Task: estimate the EAM (force field) result for Pt5Au in P4/mmm (+2.4% biaxial strain in the (001) plane).
Answer: volume per atom 16 Å^3/atom

Task: estimate the r²SCAN result for tetragonal Cs2Mg2PBi in P4mm.
Answer: theoretical band gap Eg 1.2 eV

Task: estimate the HISS result for tetragonal MgCdSn2Sb4 in I-4.
Answer: volume per atom 34 Å^3/atom

Task: estimate the GGA-PBEsol result for Zr3SiO8 in I-42m.
Answer: theoretical band gap Eg 4.0 eV

Task: estimate the PET-OMat-S (machine-learned potential) result for monoclinic CoWMo6 in C2/m (remark: not the ground state).
Answer: bulk modulus B 233 GPa

Q: What does WC give for orthorhombic TiWGe2Si2 in F222?
A: The DOS within ~0.4 eV of EF is 0.352 states/eV per atom.

In experiments on unstrained Cu3Sn (Pmmn), the volume is 14.05 Å³/atom (diffraction).
Q: What does GGA-PBEsol give for Cu3Ti-type Cu3Sn (-0.8% biaxial strain in the (001) plane)?
A: The volume per atom is 14 Å^3/atom.

Q: What does r2SCAN+D4 give for rhombohedral MgAsO3 in R-3?
A: The minimum optical phonon frequency ω_min at the Γ point (imaginary modes negative) is -76.52 cm-1, the average ε∞ is 4.973, the directionally averaged long-wavelength refractive index is 2.230 and the linear birefringence (e-ray index minus o-ray index) is -0.072.

Q: What does WC give for trigonal HgAlSeI in P3m1?
A: The directional harmonic mean hole mass ⟨1/mh*⟩⁻¹ is 0.639 m_0.

Task: estimate the HISS result for orthorhombic PtLi3 in Pmmm.
Answer: DOS within ~0.2 eV of EF 0.247 states/eV per atom and mean carrier speed at the Fermi energy 8.379 10⁵ m/s

Q: What does MACE-MPA-0 (machine-learned potential) give for rhombohedral SrAg2Zn in R-3m?
A: The VRH shear modulus G is 18.14 GPa, the E_VRH is 46.54 GPa, the single-crystal elastic constant C11 is 77.71 GPa, the single-crystal elastic constant C12 is 33.17 GPa, the single-crystal elastic constant C13 is 18.14 GPa and the single-crystal elastic constant C33 is 44.89 GPa.

Task: estimate the vdW-DF3-opt1 result for MgHf3As4 in Pm-3m.
Answer: E_f -0.9 eV per atom

Q: What does PBEsol+SOC give for trigonal NaLi2ScP2 in P-3m1 (remark: doubtful: the gap is so narrow that the bands may be inverted)?
A: The electron effective mass m* is 0.54 m_0.

Q: What does GGA-PBEsol give for orthorhombic TiRhPdAg in Pmmm?
A: The E_f is -0.4 eV per atom.

Q: What does HSE give for tetragonal Ir3In2Al in P4/mmm (+2.4% biaxial strain in the (001) plane)?
A: The volume per atom is 16 Å^3/atom.

Task: estimate the LAK result for CaAlNi4 in F-43m.
Answer: E_f -0.1 eV per atom

Task: estimate the HSE result for cubic Ti2WNi in Fm-3m (+1% uniaxial strain along [001]).
Answer: volume per atom 15 Å^3/atom

Q: What does PET-OMat-S (machine-learned potential) give for tetragonal Al5P4As in I-4m2 (remark: without LO-TO splitting)?
A: The highest phonon wavenumber at q = 0 (without LO–TO splitting) is 466 cm-1.

Q: What does HSE give for orthorhombic MgPb3S2Se2 in Pmm2?
A: The E_f is -0.7 eV per atom.

Task: estimate the r²SCAN result for SrCaTi2N4 in P4mm.
Answer: theoretical smallest valence-to-conduction band gap at the same k-point 1.173 eV

Q: What does GGA-PBEsol give for cubic IrSbS in P213 (on the lattice of CoSbS)?
A: The theoretical smallest valence-to-conduction band gap at the same k-point is 1.542 eV.

Q: What does SevenNet-l3i5 (machine-learned potential) give for orthorhombic YSO in Cmce?
A: The bulk modulus B is 95 GPa.

Task: estimate the HSE result for trigonal Be3Hg5S6Se2 in P3m1.
Answer: theoretical smallest valence-to-conduction band gap at the same k-point 0.344 eV

Q: What does SevenNet-0 (machine-learned potential) give for tetragonal MgCd4O5 in I4/m?
A: The volume per atom is 13 Å^3/atom.

Task: estimate the GGA-PBEsol result for trigonal Sb2GaN2As in P3m1 (remark: doubtful: the gap is so narrow that the bands may be inverted).
Answer: directional harmonic mean hole mass ⟨1/mh*⟩⁻¹ 0.315 m_0

Task: estimate the GGA-PBEsol result for tetragonal In2Al5Sb7 in I-4m2.
Answer: electron effective mass m* 0.06 m_0

Q: What does PET-OMAD-S (machine-learned potential) give for YGaO2S in P4mm?
A: The bulk modulus B is 109 GPa.

Q: What does rSCAN give for Nb4C3N in P4/mmm?
A: The DOS within ~0.2 eV of EF is 0.386 states/eV per atom.

Task: estimate the HSE result for cubic CoPt3Si8 in Pm-3m.
Answer: theoretical band gap Eg 0.0 eV

Task: estimate the AM05 result for monoclinic Ba2SrPbTe4 in P2/m (remark: doubtful: it includes the strain energy of another functional's geometry).
Answer: E_f -1.4 eV per atom

Q: What does HSE give for monoclinic KRb3Ag2Sb2 in Pm (remark: doubtful: it includes the strain energy of another functional's geometry)?
A: The mixing enthalpy with respect to Cmcm Rb2AgSb and Cmcm K2AgSb is 2.518 meV atom⁻¹.

Q: What does PBEsol on HSE06 bands+SOC give for rhombohedral ZnSiN2 in R3m (at 5 GPa)?
A: The directionally averaged electron mobility at 300 K is 314.9 cm²/Vs, the electron mobility perpendicular to the c axis at 300 K is 354.9 cm²/Vs and the electron mobility along the c axis at 300 K is 235.0 cm²/Vs.